First-principles data

| Compound | Space group | System | Method | Remark | Result | measured |
|---|---|---|---|---|---|---|
| lucabindiite (KAs4O6Cl) | - | - | HSE06@PBE | - | calculated minimum vertical band gap 4.734 eV | - |
| ordered Ga0.75Al0.25P | I-42m | constrained to the Ga3AlAs4 lattice | HSE06@PBE | - | calculated minimum vertical band gap 1.970 eV | - |
| akimotoite (MgSiO3) | R-3 | at 9 GPa | BLYP | doubtful | harmonic average of the effective mass of holes over crystal directions 2.463 m0 | - |
| D022 TaAl3 | - | 6 GPa | PBEsol | - | volume per atom 15.0 A^3/atom | TaAl3 (I4/mmm) at ambient pressure: volume 15.75 Å³/atom (293 K, diffraction) |
| Ru2Cu | P-3m1 | - | PBEsol | without LO-TO splitting | highest optical phonon frequency at Γ 266 cm⁻¹ | - |
| KSnP | P63mc | - | PBEsol | - | lowest zone-center optical phonon frequency (negative if imaginary) 40.98 cm⁻¹ | - |
| WMoCV | P3m1 | - | PBE | - | electronic density of states near the Fermi level (within about 0.2 eV) 1.007 states/eV per atom; Fermi-surface average of v_F 2.593 10⁵ m/s | - |
| AlN | - | -1.5% uniaxial strain parallel to [11-20] | HSE06 | - | calculated band gap 5.65 eV | unstrained AlN (2H, P63mc): band gap 6.2 eV (direct) |
| alpha-Sn | Fd-3m | - | PET-OMat-S (machine-learned potential) | - | volume per atom 36.8 A^3/atom | volume 34.19 Å³/atom (diffraction) |
| ordered AlP0.5As0.5 | P3m1 | under biaxial strain of +3.6% in the (0001) plane | PBEsol | - | volume per atom 22.8 A^3/atom | - |
| L12 MgAg3 | Pm-3m | -2.4% biaxial strain in the (001) plane | PBEsol | doubtful: the k-mesh, or the interpolation on it, may be too coarse | volume per atom 16.8 A^3/atom | unstrained MgAg3 (Pm-3m): volume 17.34 Å³/atom (diffraction) |
| Sc2InYN4 | Cmmm | - | r2SCAN | - | volume per atom 12.6 A^3/atom | - |
| TiTaNbC3 | I4mm | - | PBEsol | - | volume per atom 10.7 A^3/atom | - |
| Ga2BAs2Sb | I-4m2 | - | PBEsol | - | Debye temperature Θ_D from the average sound velocity 331.4 K | - |
| w-BN | P63mc | - | PBE | - | electron band mass 0.42 m0 | - |
| brucite MgH2O2 | P-3m1 | - | PBE+D4 | - | calculated band gap 4.43 eV | - |